Calculations on ZnGeN2 (R-3m) with PBE+D3 yield an elastic Debye temperature of 561.5 K.
With PBE, we obtain for O₈SiSn₃ (#148) an elastic Debye temperature of 604.8 K.
With SevenNet-l3i5 (machine-learned potential), we obtain for Se₃SnZr (#160) an elastic constant C44 of 6.58 GPa, a Poisson's ratio (Hill average) of 0.399, a longitudinal speed of sound in a polycrystal of 3.555 km/s, a transverse speed of sound in a polycrystal of 1.457 km/s and an elastic Debye temperature of 156.6 K.
With PET-MAD-S 1.6 (machine-learned potential), we obtain for a two-dimensional crystal of CIY (+3% uniaxial strain in its plane, at right angles to a shortest lattice vector) an energy relative to the unstrained cell of 4.338 meV/atom and a uniaxial stress, positive in tension of 1.962 N/m.
In experiments on unstrained AlF3 (R-3c), the band gap is 11.0 eV (approximate value). With WC, we obtain for ReO3-type AlF₃ (+2% biaxial strain in the (001) plane) a computed smallest direct gap of 7.781 eV.
With GFN1-xTB (tight binding), we obtain for HfO₈Ti₃ (#12) (+3% biaxial strain in the (100) plane) an energy relative to the unstrained cell of 13.02 meV/atom and a mean in-plane stress, positive in tension of 7.063 GPa.
With r2SCAN, we obtain for Ba₂O₆SSr (#225) (remark: doubtful) a hole mass (harmonic mean over directions) of 2.207 m_e.
Calculations on NbS₄W (#187) (-1% biaxial strain in the (0001) plane) with PBE+D3(BJ) yield a density of states within about 0.2 eV of the Fermi level of 0.413 states/eV per atom, an energy relative to the unstrained cell of 3.153 meV/atom and a mean in-plane stress, positive in tension of -2.814 GPa.
Calculations on CdGe₂O₆Zn (#146) with PBEsol (remark: doubtful) yield a hole mass (harmonic mean over directions) of 2.843 m_e.
Calculations on a two-dimensional crystal of PtS₂ (+2.4% biaxial strain in its plane) with rSCAN yield an electron affinity of 4.84 eV.
With PBEsol, we obtain for Ge₂Si₄Ta₂Ti (#5) a density of states within about 0.2 eV of the Fermi level of 0.256 states/eV per atom.
Calculations on HfN₄TiZr₂ (#5) with SevenNet-l3i5 (machine-learned potential) yield a formation energy of -1.65 eV per atom.
With PBEsol, we obtain for Cl₄Cs₂Hg (#4) (-1.6% biaxial strain in the (010) plane) a computed smallest direct gap of 3.001 eV.
With PBEsol, we obtain for MnP-type NiSi (+1.6% biaxial strain in the (001) plane, other dimensions held) an energy relative to the unstrained cell of 7.730 meV/atom and a mean in-plane stress, positive in tension of 6.588 GPa.
Calculations on elpasolite Cs2KInF6 (Fm-3m) (+3% shear strain between [110] and [001]) with mBJ (remark: doubtful) yield a hole mass (harmonic mean over directions) of 4.211 m_e.
In the lab, unstrained NiO (NaCl type, rhombohedrally distorted, R-3m) shows an ordered moment of 1.8 μB (for Ni). Calculations on NiO (#166) (-2.4% uniaxial strain along [0001]) with LDA yield a largest spin moment on one atom of 1.161 μB.
With LDA, we obtain for In2PBr (P-6m2) a computed band gap of 0.00 eV.
Calculations on Ir₇Ni (#12) with PBEsol yield a volume of 13.7 Å³ per atom.
With GW (G₀W₀@PBE), we obtain for Al₂InN₄Sc (#156) (-3% biaxial strain in the (10-10) plane) a computed band gap of 2.55 eV.
Calculations on CGe₄Si₇ (#8) with r2SCAN yield a volume of 19.1 Å³ per atom.
With PBEsol, we obtain for rocksalt LaSb (+1.5% biaxial strain in the (001) plane, other dimensions held) (remark: doubtful) a density of states within about 0.2 eV of the Fermi level of 0.166 states/eV per atom.
With PBE, we obtain for C₂HfMo₂Si (#156) (on the lattice of HfTa2C2Si) a density of states within about 0.2 eV of the Fermi level of 0.830 states/eV per atom.
As measured, SrRuO3 (Pnma) at ambient pressure has a volume of 12.08 Å³/atom (diffraction). With PET-OMAD-S (machine-learned potential), we obtain for SrRuO3 (Cmcm) (at 10 GPa) a volume of 11.2 Å³ per atom.
Calculations on N₃NbTa₂ (#189) (at 2 GPa) with PBEsol yield a density of states at the Fermi level of 0.123 states/eV per atom.